Relaxed structures from a DFT study of interstitial Fe in HfO2 (P21/c)

They can include metastable forms and reference structures, such as a clean host or a free molecule. Learned potentials proposed many of the starting structures, and made any amorphous part.

A periodic cell (FeHf24O48, charge +2, net moment 4 μB), relaxed in HSE06 with forces of up to 0.34 eV/Å left:
73
Lattice="5.9776 -5.1817 -5.2301 5.9776 5.1817 -5.2301 3.3847 0 10.4407" pbc="T T T"
O 8.435 0.847 -7.023
Hf 10.126 -0.231 -6.716
Hf 7.275 2.356 -6.348
O 8.991 -1.758 -6.028
O 10.836 1.241 -5.316
O 6.224 -1.248 -5.158
O 11.316 -1.276 -5.116
O 6.263 3.963 -5.109
O 8.004 -3.483 -4.387
O 8.069 1.75 -4.446
Hf 9.783 -2.364 -4.127
Hf 9.826 2.722 -4.138
Hf 6.932 0.225 -3.758
Hf 12.001 0.185 -3.7
Hf 6.636 -4.955 -3.539
O 8.623 -0.855 -3.451
O 5.34 1.333 -2.769
O 5.196 -3.808 -2.662
O 10.424 1.311 -2.726
O 5.885 -1.379 -2.581
O 10.906 -1.35 -2.506
O 5.742 3.842 -2.475
O 7.571 -4.35 -1.788
O 2.515 0.835 -1.751
O 7.596 0.843 -1.823
O 12.725 0.855 -1.813
Hf 4.444 -0.232 -1.703
Hf 9.331 -0.222 -1.528
Hf 14.439 -0.212 -1.547
Hf 6.453 -2.812 -1.059
Hf 6.457 2.373 -1.081
O 3.079 -1.709 -0.859
O 8.164 3.446 -0.852
O 8.172 -1.749 -0.825
O 4.822 1.213 -0.136
O 9.974 1.253 -0.132
Fe 2.546 -0.007 -0.009
O 5.37 -1.271 0.064
O 10.47 -1.26 0.098
O 7.173 -3.46 0.815
O 7.155 1.732 0.791
O 12.271 1.743 0.792
Hf 8.897 -2.377 1.072
Hf 8.899 2.798 1.062
Hf 6.006 0.205 1.513
Hf 11.114 0.215 1.494
O 2.588 -0.842 1.737
O 7.719 -0.862 1.779
O 12.85 -0.849 1.789
O 7.746 4.313 1.794
O 9.576 -3.839 2.503
O 4.412 1.322 2.485
O 9.538 1.342 2.472
O 4.89 -1.35 2.693
O 10.02 -1.318 2.693
O 10.055 3.853 2.711
O 6.721 0.863 3.403
Hf 3.362 -0.205 3.696
Hf 8.443 -0.192 3.667
Hf 5.57 -2.811 4.125
Hf 10.618 -2.729 4.105
Hf 5.568 2.378 4.135
O 7.294 -1.728 4.382
O 7.313 3.442 4.406
O 9.096 -3.918 5.133
O 4.001 1.244 5.105
O 9.127 1.269 5.082
O 4.489 -1.25 5.321
O 6.302 1.73 6.049
Hf 8.013 -2.375 6.256
Hf 8.01 2.802 6.277
Hf 5.128 0.198 6.73
O 6.896 -0.837 6.984

A periodic cell (FeHf24O48, charge +1, net moment 1 μB), relaxed in HSE06 with forces of up to 0.19 eV/Å left:
73
Lattice="5.9776 -5.1817 -5.2301 5.9776 5.1817 -5.2301 3.3847 0 10.4407" pbc="T T T"
O 8.458 0.865 -7.024
Hf 10.16 -0.215 -6.724
Hf 7.279 -2.789 -6.31
Hf 7.281 2.362 -6.326
O 9.016 -1.741 -6.028
O 10.848 1.261 -5.324
O 6.239 -1.263 -5.145
O 11.342 -1.248 -5.114
O 6.19 3.912 -5.103
O 8.053 -3.49 -4.409
O 8.07 1.739 -4.441
Hf 9.808 2.787 -4.159
Hf 9.806 -2.363 -4.143
Hf 6.927 0.213 -3.744
Hf 12.008 0.214 -3.702
Hf 6.716 -4.987 -3.6
O 8.629 -0.866 -3.445
O 5.352 1.335 -2.763
O 5.235 -3.818 -2.68
O 10.43 1.336 -2.735
O 5.874 -1.366 -2.559
O 10.917 -1.341 -2.511
O 5.757 3.845 -2.476
O 7.589 -4.336 -1.795
O 2.559 0.86 -1.777
O 7.619 0.851 -1.822
O 12.732 0.862 -1.809
Hf 4.394 -0.197 -1.639
Hf 9.346 -0.217 -1.532
Hf 14.446 -0.215 -1.534
Hf 6.46 -2.804 -1.074
Hf 6.482 2.383 -1.088
O 3.056 -1.693 -0.83
O 8.191 -1.741 -0.822
O 8.191 3.458 -0.835
O 4.918 1.268 -0.136
O 9.988 1.256 -0.129
Fe 2.567 0 -0.004
O 5.404 -1.265 0.069
O 10.483 -1.257 0.101
O 7.192 -3.455 0.812
O 7.2 1.735 0.798
O 12.281 1.739 0.794
Hf 8.918 -2.379 1.076
Hf 8.918 2.808 1.073
Hf 6.025 0.214 1.506
Hf 11.125 0.216 1.503
O 2.573 -0.861 1.768
O 7.74 -0.863 1.781
O 12.852 -0.853 1.794
O 7.751 4.318 1.8
O 9.584 -3.852 2.509
O 4.434 1.329 2.48
O 9.555 1.34 2.483
O 4.91 -1.331 2.693
O 10.042 -1.338 2.707
O 10.059 3.851 2.722
O 6.742 0.862 3.402
Hf 3.366 -0.196 3.686
Hf 8.464 -0.215 3.674
Hf 5.576 -2.804 4.126
Hf 5.576 2.372 4.128
O 7.301 -1.728 4.39
O 7.293 3.445 4.404
O 9.09 -3.919 5.133
O 4.006 1.245 5.104
O 9.13 1.247 5.086
O 4.51 -1.247 5.328
O 6.303 1.722 6.037
Hf 8.034 -2.379 6.276
Hf 8.011 2.798 6.29
Hf 5.15 0.195 6.746
O 6.904 -0.848 6.998

A periodic cell (FeHf24O48, charge +1, net moment 3 μB), relaxed in HSE06:
73
Lattice="5.9776 -5.1817 -5.2301 5.9776 5.1817 -5.2301 3.3847 0 10.4407" pbc="T T T"
O 8.452 0.846 -7.029
Hf 10.157 -0.219 -6.719
Hf 7.273 -2.775 -6.315
Hf 7.292 2.354 -6.34
O 9.009 -1.733 -6.015
O 10.852 1.252 -5.318
O 6.235 -1.253 -5.151
O 11.338 -1.256 -5.11
O 6.234 3.926 -5.101
O 8.078 1.732 -4.453
O 8.026 -3.448 -4.372
Hf 9.814 2.774 -4.154
Hf 9.795 -2.355 -4.129
Hf 6.93 0.218 -3.75
Hf 12.008 0.208 -3.698
Hf 6.71 -4.974 -3.573
O 8.635 -0.847 -3.44
O 5.359 1.336 -2.769
O 5.23 -3.816 -2.673
O 10.432 1.335 -2.729
O 5.879 -1.367 -2.566
O 10.918 -1.341 -2.505
O 5.751 3.845 -2.47
O 7.59 -4.338 -1.781
O 2.585 0.915 -1.832
O 7.615 0.854 -1.817
O 12.733 0.859 -1.807
Hf 4.399 -0.209 -1.666
Hf 9.344 -0.214 -1.527
Hf 14.451 -0.212 -1.535
Hf 6.457 -2.803 -1.067
Hf 6.47 2.38 -1.083
O 3.083 -1.735 -0.866
O 8.188 -1.742 -0.823
O 8.176 3.456 -0.814
O 4.875 1.254 -0.138
O 9.987 1.257 -0.128
Fe 2.566 0 -0.004
O 5.403 -1.266 0.068
O 10.484 -1.258 0.1
O 7.19 -3.454 0.817
O 7.181 1.735 0.8
O 12.283 1.74 0.794
Hf 8.915 -2.378 1.076
Hf 8.914 2.807 1.075
Hf 6.02 0.21 1.507
Hf 11.128 0.213 1.499
O 2.546 -0.916 1.824
O 7.739 -0.86 1.779
O 12.856 -0.856 1.79
O 7.753 4.318 1.803
O 9.582 -3.851 2.51
O 4.427 1.323 2.481
O 9.554 1.34 2.477
O 4.912 -1.332 2.692
O 10.039 -1.336 2.701
O 10.066 3.858 2.721
O 6.741 0.862 3.398
Hf 3.364 -0.212 3.699
Hf 8.464 -0.209 3.67
Hf 5.579 -2.805 4.126
Hf 5.58 2.373 4.127
O 7.304 -1.729 4.385
O 7.312 3.446 4.402
O 9.091 -3.917 5.134
O 4.011 1.25 5.108
O 9.134 1.255 5.082
O 4.505 -1.251 5.324
O 6.318 1.724 6.016
Hf 8.037 -2.38 6.269
Hf 8.024 2.801 6.285
Hf 5.152 0.21 6.734
O 6.904 -0.845 6.984

A periodic cell (FeHf24O48, charge +4, net moment 4 μB), relaxed in DD-RSH-CAM with forces of up to 0.17 eV/Å left:
73
Lattice="5.9776 -5.1817 -5.2301 5.9776 5.1817 -5.2301 3.3847 0 10.4407" pbc="T T T"
O 8.458 0.928 -7.024
Hf 10.096 -0.225 -6.7
Hf 7.248 2.391 -6.339
O 8.975 -1.748 -5.978
O 10.861 1.229 -5.307
O 6.226 -1.237 -5.171
O 11.323 -1.316 -5.113
O 6.239 3.979 -5.097
O 8.114 1.791 -4.469
O 8.045 -3.587 -4.43
Hf 9.843 -2.325 -4.088
Hf 9.893 2.687 -4.141
Hf 6.995 0.239 -3.792
Hf 12.037 0.18 -3.688
Hf 6.563 -4.985 -3.539
O 8.644 -0.867 -3.448
O 5.373 1.326 -2.765
O 5.195 -3.817 -2.658
O 10.454 1.308 -2.719
O 5.949 -1.412 -2.631
O 10.924 -1.337 -2.495
O 5.723 3.846 -2.471
O 7.584 -4.373 -1.849
Hf 4.578 -0.271 -1.788
O 7.601 0.829 -1.844
O 12.761 0.883 -1.838
O 2.528 0.808 -1.611
Hf 9.345 -0.222 -1.511
Hf 14.444 -0.206 -1.539
Hf 6.506 -2.837 -1.052
Hf 6.513 2.399 -1.107
O 8.183 3.443 -0.912
O 8.206 -1.764 -0.821
O 3.06 -1.469 -0.74
O 4.647 1.066 -0.071
O 9.977 1.258 -0.128
O 5.425 -1.322 0.035
Fe 2.773 0.145 0.047
O 10.48 -1.259 0.11
O 7.103 1.726 0.742
O 7.224 -3.501 0.785
O 12.285 1.725 0.759
Hf 8.917 -2.377 1.075
Hf 8.889 2.778 1.056
Hf 6.024 0.173 1.538
Hf 11.117 0.228 1.497
O 2.629 -0.742 1.606
O 7.72 -0.878 1.796
O 12.834 -0.855 1.829
O 7.756 4.287 1.808
O 9.641 -3.838 2.513
O 4.429 1.339 2.509
O 9.54 1.358 2.475
O 4.853 -1.34 2.681
O 10.018 -1.297 2.694
O 10.056 3.861 2.72
O 6.733 0.879 3.387
Hf 3.387 -0.154 3.711
Hf 8.442 -0.176 3.666
Hf 5.575 -2.815 4.126
Hf 10.599 -2.68 4.094
Hf 5.582 2.386 4.153
O 7.273 -1.693 4.406
O 7.31 3.454 4.437
O 9.114 -3.893 5.143
O 4.028 1.237 5.119
O 9.163 1.291 5.081
O 4.466 -1.254 5.33
O 6.316 1.692 6.08
Hf 8.01 -2.389 6.224
Hf 7.988 2.8 6.286
Hf 5.118 0.157 6.73
O 6.892 -0.879 7.057

A periodic cell (FeHf24O48, charge +3, net moment 3 μB), relaxed in DD-RSH-CAM:
73
Lattice="5.9776 -5.1817 -5.2301 5.9776 5.1817 -5.2301 3.3847 0 10.4407" pbc="T T T"
O 8.46 0.893 -7.029
Hf 10.118 -0.225 -6.705
Hf 7.259 2.359 -6.344
O 8.986 -1.752 -6.004
O 10.857 1.25 -5.316
O 6.23 -1.252 -5.153
O 11.321 -1.276 -5.111
O 6.252 3.968 -5.104
O 8.068 -3.596 -4.453
O 8.1 1.75 -4.464
Hf 9.828 -2.36 -4.124
Hf 9.86 2.702 -4.139
Hf 6.969 0.224 -3.764
Hf 12.027 0.185 -3.693
Hf 6.598 -4.961 -3.543
O 8.627 -0.894 -3.44
O 5.368 1.328 -2.768
O 5.208 -3.806 -2.657
O 10.449 1.306 -2.727
O 5.902 -1.377 -2.582
O 10.918 -1.348 -2.5
O 5.741 3.852 -2.471
O 7.59 -4.339 -1.841
O 7.619 0.847 -1.843
O 12.753 0.877 -1.827
Hf 4.511 -0.222 -1.696
O 2.522 0.785 -1.634
Hf 9.346 -0.223 -1.522
Hf 14.442 -0.208 -1.54
Hf 6.485 -2.814 -1.051
Hf 6.488 2.381 -1.086
O 8.184 3.466 -0.875
O 8.187 -1.741 -0.806
O 3.041 -1.586 -0.786
O 4.857 1.212 -0.135
O 9.994 1.259 -0.134
Fe 2.566 0 -0.004
O 5.385 -1.281 0.056
O 10.477 -1.26 0.106
O 7.209 -3.483 0.793
O 7.18 1.73 0.769
O 12.284 1.739 0.777
Hf 8.914 -2.375 1.077
Hf 8.91 2.796 1.057
Hf 6.029 0.207 1.512
Hf 11.126 0.222 1.495
O 2.61 -0.786 1.626
O 7.718 -0.878 1.799
O 12.852 -0.849 1.815
O 7.757 4.302 1.811
O 9.632 -3.838 2.514
O 4.436 1.324 2.482
O 9.554 1.347 2.472
O 4.862 -1.345 2.688
O 10.022 -1.307 2.699
O 10.058 3.856 2.721
O 6.737 0.879 3.391
Hf 3.382 -0.17 3.698
Hf 8.445 -0.186 3.665
Hf 5.58 -2.809 4.125
Hf 10.611 -2.704 4.111
Hf 5.584 2.385 4.145
O 7.285 -1.7 4.409
O 7.314 3.45 4.433
O 9.109 -3.902 5.146
O 4.024 1.243 5.106
O 9.15 1.274 5.082
O 4.492 -1.244 5.327
O 6.31 1.714 6.077
Hf 8.009 -2.369 6.253
Hf 8.006 2.799 6.288
Hf 5.134 0.168 6.734
O 6.904 -0.845 7.043

A periodic cell (FeHf24O48, charge +2, net moment 2 μB), relaxed in DD-RSH-CAM:
73
Lattice="5.9776 -5.1817 -5.2301 5.9776 5.1817 -5.2301 3.3847 0 10.4407" pbc="T T T"
O 8.467 0.884 -7.041
Hf 10.138 -0.22 -6.713
Hf 7.255 -2.737 -6.33
Hf 7.285 2.364 -6.338
O 8.992 -1.73 -6.005
O 10.855 1.256 -5.319
O 6.232 -1.258 -5.15
O 11.32 -1.266 -5.106
O 6.229 3.946 -5.094
O 8.095 1.73 -4.463
O 8.051 -3.538 -4.434
Hf 9.802 -2.365 -4.13
Hf 9.832 2.735 -4.139
Hf 6.949 0.219 -3.756
Hf 12.016 0.193 -3.695
Hf 6.661 -4.971 -3.551
O 8.62 -0.884 -3.429
O 5.361 1.329 -2.773
O 5.229 -3.813 -2.667
O 10.443 1.315 -2.729
O 5.88 -1.37 -2.572
O 10.908 -1.346 -2.5
O 5.748 3.851 -2.466
O 7.589 -4.33 -1.808
O 7.62 0.857 -1.839
O 12.747 0.871 -1.824
Hf 4.449 -0.213 -1.689
O 2.539 0.821 -1.718
Hf 9.342 -0.218 -1.524
Hf 14.444 -0.213 -1.536
Hf 6.468 -2.804 -1.053
Hf 6.479 2.378 -1.082
O 8.177 -1.732 -0.803
O 3.058 -1.644 -0.803
O 8.179 3.465 -0.846
O 4.879 1.234 -0.145
O 9.998 1.259 -0.131
Fe 2.567 0 -0.004
O 5.374 -1.264 0.065
O 10.474 -1.26 0.103
O 7.197 -3.47 0.802
O 7.19 1.729 0.779
O 12.295 1.729 0.774
Hf 8.912 -2.377 1.075
Hf 8.913 2.802 1.065
Hf 6.028 0.212 1.508
Hf 11.129 0.217 1.496
O 2.593 -0.822 1.709
O 7.725 -0.872 1.795
O 12.85 -0.86 1.812
O 7.751 4.305 1.812
O 9.611 -3.84 2.508
O 4.438 1.322 2.477
O 9.563 1.345 2.472
O 4.883 -1.343 2.693
O 10.028 -1.316 2.701
O 10.055 3.858 2.726
O 6.743 0.875 3.389
Hf 3.371 -0.188 3.689
Hf 8.455 -0.195 3.667
Hf 5.581 -2.806 4.127
Hf 5.581 2.378 4.137
O 7.296 -1.712 4.4
O 7.303 3.452 4.424
O 9.12 -3.919 5.136
O 4.018 1.247 5.101
O 9.152 1.265 5.077
O 4.498 -1.249 5.331
O 6.315 1.714 6.047
Hf 8.026 -2.379 6.255
Hf 8.015 2.802 6.284
Hf 5.145 0.186 6.743
O 6.904 -0.854 7.011

A periodic cell (FeHf24O48, net moment 2 μB), relaxed in DD-RSH-CAM with forces of up to 0.14 eV/Å left:
73
Lattice="5.9776 -5.1817 -5.2301 5.9776 5.1817 -5.2301 3.3847 0 10.4407" pbc="T T T"
O 8.479 0.899 -7.066
Hf 10.176 -0.196 -6.752
Hf 7.299 -2.788 -6.329
Hf 7.314 2.389 -6.308
O 9.007 -1.695 -6.012
O 10.879 1.254 -5.359
O 6.215 -1.24 -5.167
O 11.332 -1.233 -5.119
O 6.161 3.913 -5.103
O 8.074 1.722 -4.476
O 7.976 -3.352 -4.339
Hf 9.77 -2.268 -4.133
Hf 6.901 0.241 -3.761
Hf 12.012 0.232 -3.718
O 8.626 -0.79 -3.437
O 5.335 1.323 -2.776
O 5.264 -3.845 -2.728
O 10.463 1.333 -2.732
O 5.849 -1.369 -2.602
O 10.898 -1.336 -2.51
O 5.728 3.841 -2.486
O 7.603 -4.377 -1.821
O 2.548 0.879 -1.774
O 7.612 0.875 -1.838
O 12.758 0.888 -1.843
Hf 4.329 -0.246 -1.645
Hf 9.337 -0.191 -1.537
Hf 14.44 -0.225 -1.538
Hf 6.482 -2.821 -1.134
Hf 6.443 2.372 -1.091
O 8.221 -1.758 -0.86
O 3.041 -1.657 -0.79
O 8.14 3.45 -0.774
O 4.844 1.286 -0.163
O 9.988 1.257 -0.126
O 5.539 -1.336 -0.014
O 10.473 -1.256 0.101
Fe 3.22 0.247 0.578
O 7.226 -3.494 0.758
O 7.153 1.704 0.774
O 12.313 1.697 0.759
Hf 3.861 -2.358 1.038
Hf 8.91 -2.379 1.058
Hf 8.872 2.782 1.089
Hf 5.95 0.161 1.477
Hf 11.123 0.215 1.504
Hf 0.794 0.175 1.572
O 7.716 -0.903 1.787
O 12.82 -0.882 1.805
O 7.723 4.291 1.823
O 2.473 -1.015 1.897
O 4.35 1.315 2.425
O 9.585 -3.852 2.482
O 9.552 1.326 2.475
O 4.918 -1.341 2.743
O 10.03 -1.337 2.703
O 10.03 3.85 2.732
O 6.713 0.868 3.366
Hf 3.34 -0.251 3.73
Hf 8.446 -0.206 3.65
Hf 5.581 -2.815 4.131
Hf 5.566 2.361 4.117
O 7.284 -1.71 4.404
O 7.262 3.459 4.416
O 9.129 -3.925 5.083
O 4.024 1.231 5.091
O 9.123 1.267 5.069
O 4.467 -1.273 5.356
O 6.311 1.69 6.003
Hf 8.057 -2.385 6.25
Hf 8.002 2.794 6.291
Hf 5.143 0.193 6.759
O 6.859 -0.909 7.013

A periodic cell (FeHf24O48, charge -1, net moment 1 μB), relaxed in DD-RSH-CAM with forces of up to 0.18 eV/Å left:
73
Lattice="5.9776 -5.1817 -5.2301 5.9776 5.1817 -5.2301 3.3847 0 10.4407" pbc="T T T"
O 8.502 0.875 -7.053
Hf 10.213 -0.278 -6.789
Hf 7.322 -2.843 -6.335
Hf 7.313 2.372 -6.318
O 9.115 -1.933 -6.205
O 10.866 1.277 -5.367
O 11.512 -1.349 -5.213
O 6.216 3.922 -5.152
O 6.173 -1.316 -5.129
O 8.049 -3.463 -4.47
Fe 9.295 0.405 -4.405
O 7.972 1.896 -4.343
Hf 9.81 -2.339 -4.244
Hf 6.802 0.138 -3.699
Hf 11.96 0.146 -3.725
O 8.492 -1.059 -3.282
O 5.321 -3.877 -2.751
O 10.394 1.347 -2.757
O 5.258 1.332 -2.724
O 5.832 3.817 -2.574
O 5.743 -1.378 -2.493
O 10.921 -1.339 -2.465
O 7.623 -4.305 -1.832
O 2.462 0.779 -1.82
O 7.622 0.815 -1.838
O 12.727 0.857 -1.849
Hf 14.438 -0.24 -1.563
Hf 9.317 -0.273 -1.507
Hf 4.225 -0.211 -1.538
Hf 6.443 -2.832 -1.084
Hf 6.474 2.355 -1.146
O 8.22 3.425 -0.858
O 3.063 -1.724 -0.805
O 8.131 -1.729 -0.742
O 4.917 1.231 -0.131
O 10.006 1.221 -0.13
O 10.446 -1.291 0.123
O 5.375 -1.241 0.108
O 7.237 1.67 0.747
O 7.186 -3.508 0.784
O 12.286 1.691 0.766
Hf 8.879 -2.409 1.093
Hf 3.805 -2.259 1.097
Hf 8.915 2.778 1.057
Hf 0.896 0.225 1.5
Hf 6.031 0.232 1.511
Hf 11.123 0.185 1.511
O 7.719 -0.905 1.829
O 12.834 -0.893 1.766
O 2.648 -0.777 1.795
O 7.73 4.248 1.804
O 9.561 -3.88 2.476
O 9.569 1.306 2.476
O 4.484 1.35 2.479
O 10.033 -1.351 2.72
O 4.928 -1.317 2.726
O 10.039 3.815 2.703
O 6.78 0.881 3.387
Hf 3.362 -0.193 3.689
Hf 8.47 -0.241 3.692
Hf 5.575 -2.829 4.115
Hf 5.584 2.363 4.128
O 7.27 -1.736 4.41
O 7.295 3.448 4.417
O 9.111 -3.954 5.081
O 4.02 1.243 5.098
O 9.124 1.236 5.079
O 4.5 -1.279 5.328
O 6.327 1.69 6.009
Hf 8.019 -2.422 6.291
Hf 8.051 2.791 6.289
Hf 5.159 0.183 6.731
O 6.87 -0.895 7.008

A periodic cell (FeHf24O48, charge -2), relaxed in DD-RSH-CAM with forces of up to 0.12 eV/Å left:
73
Lattice="5.9776 -5.1817 -5.2301 5.9776 5.1817 -5.2301 3.3847 0 10.4407" pbc="T T T"
O 8.496 0.961 -7.171
Hf 10.083 -0.254 -6.689
Hf 7.325 -2.861 -6.335
O 9.167 -2.041 -6.311
Hf 7.313 2.371 -6.318
O 10.795 1.31 -5.325
O 11.599 -1.369 -5.219
O 6.188 -1.308 -5.125
O 6.215 3.919 -5.14
O 8.014 -3.421 -4.463
O 8.021 1.821 -4.354
Hf 9.816 -2.228 -4.297
Fe 9.401 0.354 -4.288
Hf 11.904 0.113 -3.728
Hf 6.884 0.158 -3.727
O 8.482 -1.016 -3.26
O 5.298 1.303 -2.76
O 5.324 -3.847 -2.728
O 10.38 1.365 -2.719
O 5.813 3.824 -2.579
O 5.758 -1.354 -2.495
O 10.94 -1.341 -2.409
O 7.623 -4.304 -1.827
O 2.446 0.74 -1.812
O 7.634 0.826 -1.835
O 12.731 0.859 -1.849
Hf 14.421 -0.25 -1.568
Hf 9.322 -0.272 -1.489
Hf 4.235 -0.211 -1.54
Hf 6.468 2.366 -1.167
Hf 6.419 -2.84 -1.074
O 8.245 3.414 -0.876
O 3.059 -1.718 -0.79
O 8.119 -1.736 -0.751
O 4.931 1.224 -0.15
O 10.016 1.218 -0.127
O 10.423 -1.307 0.129
O 5.371 -1.239 0.109
O 7.25 1.657 0.736
O 12.308 1.689 0.728
O 7.162 -3.511 0.775
Hf 8.905 2.78 1.05
Hf 8.853 -2.417 1.094
Hf 3.807 -2.27 1.101
Hf 0.876 0.237 1.514
Hf 11.121 0.199 1.49
Hf 6.021 0.255 1.503
O 7.711 -0.909 1.826
O 12.801 -0.896 1.758
O 2.633 -0.782 1.785
O 7.727 4.224 1.817
O 9.555 -3.886 2.475
O 9.545 1.305 2.466
O 4.495 1.354 2.486
O 10.029 -1.351 2.727
O 4.929 -1.308 2.712
O 10.038 3.806 2.705
O 6.789 0.885 3.386
Hf 3.362 -0.19 3.677
Hf 8.478 -0.233 3.685
Hf 5.585 -2.828 4.108
Hf 5.576 2.347 4.135
O 7.281 -1.726 4.402
O 7.289 3.445 4.435
O 9.096 -3.959 5.085
O 4.009 1.233 5.105
O 9.154 1.237 5.07
O 4.508 -1.279 5.328
O 6.326 1.675 6.022
Hf 8.035 -2.411 6.294
Hf 8.04 2.812 6.317
Hf 5.154 0.173 6.734
O 6.861 -0.912 7.014

A periodic cell (FeHf24O48, charge +2, net moment 4 μB), relaxed in DD-RSH-CAM:
73
Lattice="5.9776 -5.1817 -5.2301 5.9776 5.1817 -5.2301 3.3847 0 10.4407" pbc="T T T"
O 8.441 0.854 -7.038
Hf 10.122 -0.229 -6.714
Hf 7.283 2.357 -6.351
O 8.982 -1.742 -6.012
O 10.845 1.24 -5.317
O 6.214 -1.247 -5.157
O 11.305 -1.279 -5.109
O 6.259 3.962 -5.107
O 8.078 1.735 -4.462
O 8.009 -3.488 -4.399
Hf 9.776 -2.365 -4.124
Hf 9.825 2.717 -4.14
Hf 6.938 0.222 -3.759
Hf 12.004 0.184 -3.697
Hf 6.647 -4.961 -3.54
O 8.617 -0.863 -3.436
O 5.347 1.326 -2.771
O 5.212 -3.814 -2.667
O 10.432 1.31 -2.728
O 5.869 -1.373 -2.576
O 10.896 -1.347 -2.501
O 5.735 3.849 -2.472
O 7.572 -4.339 -1.798
O 2.515 0.843 -1.76
O 7.601 0.853 -1.835
O 12.732 0.863 -1.824
Hf 4.434 -0.227 -1.702
Hf 9.327 -0.218 -1.525
Hf 14.437 -0.209 -1.545
Hf 6.454 -2.808 -1.052
Hf 6.457 2.375 -1.08
O 3.073 -1.704 -0.847
O 8.165 -1.738 -0.812
O 8.156 3.456 -0.839
O 4.826 1.214 -0.138
O 9.983 1.256 -0.134
Fe 2.546 -0.007 -0.009
O 5.361 -1.273 0.065
O 10.461 -1.263 0.101
O 7.18 -3.47 0.804
O 7.16 1.723 0.776
O 12.279 1.732 0.779
Hf 8.894 -2.378 1.072
Hf 8.897 2.796 1.061
Hf 6.008 0.202 1.511
Hf 11.117 0.211 1.492
O 2.589 -0.85 1.746
O 7.712 -0.87 1.791
O 12.845 -0.859 1.801
O 7.738 4.301 1.808
O 9.584 -3.838 2.501
O 4.422 1.32 2.481
O 9.549 1.341 2.468
O 4.883 -1.35 2.696
O 10.012 -1.317 2.695
O 10.045 3.855 2.715
O 6.728 0.874 3.389
Hf 3.358 -0.204 3.692
Hf 8.44 -0.191 3.664
Hf 5.573 -2.811 4.125
Hf 10.619 -2.724 4.107
Hf 5.57 2.379 4.135
O 7.286 -1.718 4.393
O 7.308 3.451 4.42
O 9.104 -3.915 5.132
O 4.011 1.245 5.102
O 9.139 1.272 5.076
O 4.478 -1.252 5.324
O 6.311 1.72 6.036
Hf 8.012 -2.379 6.249
Hf 8.01 2.799 6.277
Hf 5.131 0.197 6.734
O 6.894 -0.848 6.995

A periodic cell (FeHf24O48, charge +1, net moment 1 μB), relaxed in DD-RSH-CAM:
73
Lattice="5.9776 -5.1817 -5.2301 5.9776 5.1817 -5.2301 3.3847 0 10.4407" pbc="T T T"
O 8.466 0.866 -7.04
Hf 10.161 -0.214 -6.728
Hf 7.278 -2.771 -6.313
Hf 7.29 2.355 -6.331
O 9.009 -1.726 -6.015
O 10.859 1.26 -5.327
O 6.228 -1.261 -5.141
O 11.331 -1.251 -5.111
O 6.192 3.913 -5.101
O 8.078 1.725 -4.453
O 8.051 -3.473 -4.412
Hf 9.809 2.77 -4.156
Hf 9.797 -2.356 -4.138
Hf 6.925 0.212 -3.741
Hf 12.01 0.209 -3.7
Hf 6.721 -4.982 -3.596
O 8.621 -0.867 -3.429
O 5.353 1.331 -2.764
O 5.247 -3.821 -2.685
O 10.441 1.331 -2.736
O 5.862 -1.362 -2.554
O 10.906 -1.34 -2.503
O 5.756 3.849 -2.475
O 7.598 -4.325 -1.808
O 2.552 0.868 -1.785
O 7.625 0.865 -1.833
O 12.74 0.872 -1.823
Hf 4.388 -0.201 -1.643
Hf 9.342 -0.214 -1.53
Hf 14.441 -0.215 -1.534
Hf 6.461 -2.802 -1.072
Hf 6.479 2.383 -1.086
O 3.059 -1.71 -0.826
O 8.178 -1.728 -0.808
O 8.18 3.469 -0.82
O 4.917 1.267 -0.138
O 9.999 1.258 -0.133
Fe 2.566 0 -0.004
O 5.385 -1.265 0.075
O 10.472 -1.26 0.105
O 7.198 -3.466 0.798
O 7.206 1.725 0.784
O 12.293 1.726 0.78
Hf 8.912 -2.381 1.076
Hf 8.915 2.806 1.073
Hf 6.03 0.214 1.506
Hf 11.13 0.213 1.502
O 2.58 -0.87 1.776
O 7.731 -0.873 1.795
O 12.847 -0.867 1.806
O 7.745 4.307 1.814
O 9.592 -3.851 2.506
O 4.442 1.326 2.474
O 9.565 1.338 2.475
O 4.902 -1.332 2.697
O 10.031 -1.333 2.708
O 10.052 3.855 2.728
O 6.749 0.874 3.388
Hf 3.364 -0.198 3.689
Hf 8.461 -0.21 3.673
Hf 5.581 -2.803 4.127
Hf 5.579 2.374 4.129
O 7.296 -1.717 4.404
O 7.287 3.455 4.418
O 9.109 -3.918 5.127
O 4.015 1.25 5.101
O 9.14 1.25 5.083
O 4.501 -1.251 5.332
O 6.314 1.711 6.022
Hf 8.033 -2.381 6.274
Hf 8.014 2.797 6.288
Hf 5.152 0.197 6.743
O 6.895 -0.858 7.01
